Computed values

TaMnFeSn(110) surface (F-43m), 8.6 Å film by hybrid DFT (HSE06) => largest spin moment on one atom 3.998 μB
Ga₄Al₂N₅P (R3), nitrogen-site carbon (C_N) (site 3 of 3), 1 in 10 by DFT (r2SCAN) (remark: doubtful: the moment doesn't fit the electron count, so bands are partly filled on this k-mesh) => theoretical widest gap near the Fermi level 1.673 eV, theoretical gap between filled and empty levels 0.000 eV
Mo2Pd3 (I4/mmm) by MACE-MPA-0 (machine-learned potential) => volume 15.3 Å³ per atom
WRuNi2 (I4/mmm), (100) surface, 5.4 Å film by DFT (r2SCAN) => work function 4.60 eV
CdHg2STe2 (Cmc21), (100) surface, 13.3 Å film by TASK => electron affinity 3.96 eV
Ru₄Co, (0001) film, about 11 Å thick ({111} on the underlying cubic axes) by MS-B86bl (remark: doubtful) => net magnetic moment 0.35 μB per atom
Mg₂Pd(101) surface (I4/mcm), 4.2 Å film by r2SCAN+SOC (remark: doubtful) => work function 3.64 eV
TiWPt₂Al₄ (Pmm2), neutral platinum-on-aluminum antisite defect (Pt_Al) (site 4 of 4), 32-atom cell, from the pure elements by DFT (r2SCAN) => formation energy 0.60 eV
CuIn₃(010) surface (P2₁/m), 11.8 Å film by PET-MAD-S 1.6 (machine-learned potential) (remark: doubtful) => surface energy 0.63 J/m²
LiLuNiSn (F-43m), neutral oxygen interstitial defect (Oᵢ), 32-atom cell by DSH+SOC => theoretical gap between filled and empty levels 0.079 eV
Mo₃Re₂S₁₀ (Cm), sheet, 1 layer by rVV10 => formation energy -0.64 eV per atom
SrLaAuGe (F-43m) by DFT (r2SCAN) => lattice constant a 7.583 Å, density 7.556 g/cm³, mean distance to the nearest neighbour 3.284 Å, shortest distance between two atoms 3.284 Å
Y₅Rh₂Au (Fmmm), neutral gold-on-yttrium antisite defect (Au_Y) (4-fold site), 32-atom cell, from the pure elements by hybrid DFT (HSE06) (remark: doubtful: it includes the strain energy of another functional's geometry) => formation energy -0.89 eV
cubic BaSi₂, neutral native silicon interstitial (Siᵢ), 24-atom cell by revPBE0 => theoretical widest gap near the Fermi level 0.816 eV, theoretical gap between filled and empty levels 0.816 eV [measured: undoped BaSi2 (Pnma): band gap 1.24 eV (diffuse reflectance)]
WNi₈(001) surface (I4/mmm), 5.3 Å film by WC (remark: doubtful: it includes the strain energy of another functional's geometry) => surface energy 3.27 J/m²
LaCuGa₃ (Fmm2) by SG4 => volume 18.6 Å³ per atom [measured: LaCuGa3 (I4mm): volume 19.17 Å³/atom (293 K, diffraction)]
CrAl₄ (I4/m) by SevenNet-l3i5 (machine-learned potential) (remark: doubtful: it relaxed to a cell whose proportions differ from the given one's by over 8%; without LO-TO splitting) => highest zone-center phonon frequency 349 cm⁻¹
ZrTa₅Al₂C₄ (P-3m1), tantalum-site niobium (Nb_Ta) (site 3 of 3), 1 in 20 by DFT (r2SCAN) => substitution energy 0.10 eV
NiCuC4N4, neutral C-on-N antisite in a sheet, 20-atom cell by DFT (PBEsol) => height between the outermost atoms 0.000 Å, mean outward shift of the defect site's first shell of neighbours -0.045 Å, largest shift of a host atom 0.064 Å
La₂Ni₂GeAs (P-6m2), neutral native germanium interstitial (Geᵢ), 24-atom cell by r2SCAN+SOC => density of states within about 0.4 eV of the Fermi level 0.527 states/eV per atom
InGa6P7 (Imm2), neutral P vacancy (site 3 of 4), 28-atom cell, from the pure elements by WC (remark: doubtful: it includes the strain energy of another functional's geometry) => formation energy 2.61 eV
LaAlB2O6 (R-3) by DFT (r2SCAN) => formation energy -3.15 eV per atom
Mn3Co3Si2 (R3m), (11-20) surface, 3.9 Å film by HSE03 => theoretical band gap 0.00 eV
CuHgInTe3 (Cm), neutral Te interstitial, 36-atom cell, from the pure elements by DFT (r2SCAN) => formation energy 1.86 eV